The (100) surface plane of tetragonal Cu2GaBS4 [I-4] (thickness t = 5.1 Å) was studied in PBEsol, where its ionization energy equals 5.6 eV.

Within PBEsol, a neutral oxygen vacancy (4-fold site) in orthorhombic CoPt3O6 [Cmmm] (supercell size: 30 atoms) (remark: not the ground state) is found to have a mean outward shift of the defect site's first shell of neighbours of -0.029 Å and a largest shift of a host atom of 0.205 Å.

Within PBEsol, the (110) surface plane of tetragonal CoAgAl2 [P4/mmm] (thickness t = 8.1 Å) is found to have a mean distance to the nearest neighbour of 2.488 Å, a distance between the film's outermost nuclei of 6.207 Å and a shortest distance between two atoms of 2.328 Å.

Within PBE0@PBE, a neutral native sulfur interstitial in hexagonal MoSSe [P-6m2] (supercell size: 24 atoms) is found to have a theoretical widest gap near the Fermi level of 1.598 eV and a theoretical gap between filled and empty levels of 1.598 eV. In experiments on MoSSe (P3m1), the optical gap is 1.68 eV (film, 1 layer, photoluminescence).

The (11-20) surface plane of rhombohedral Cd2PCl [R3m] (thickness t = 10.8 Å) was studied in BLYP, where its ionization energy equals 4.7 eV.

The (110) surface plane of Heusler Co2MnGa (thickness t = 6.0 Å) was studied in PBEsol, where its surface energy equals 2.5 J/m2.

Within PBEsol, a neutral manganese vacancy in a sheet of H2MnO2 (supercell size: 35 atoms) (remark: not the ground state) is found to have a net spin moment of the cell of 28 μB.

Within LDA, the (11-20) surface plane of CuPt-ordered Ga2PAs (thickness t = 9.7 Å) is found to have a surface energy of 0.9 J/m2.

Within HSE06@PBE, a sheet of CdTeMoO6 [P-421m] (1 layer) is found to have an electron affinity of 4.2 eV.

Within PBEsol, a (010)-oriented film of HfO2 (thickness ≈ 8 Å) is found to have a lattice constant a of 5.078 Å, a lattice constant b of 5.246 Å, a mean distance to the nearest neighbour of 2.001 Å and a height between the outermost atoms of 6.719 Å.

monoclinic W2MoGe3Si3 [Cm] was studied in PET-MAD-S 1.6 (machine-learned potential), where its lowest optical phonon at the zone centre (negative if imaginary) equals 149.7 cm⁻¹.

The (001) surface plane of orthorhombic CoNiAs2 [Pnnm] (thickness t = 12.7 Å) was studied in PBEsol, where its surface energy equals 1.4 J/m2.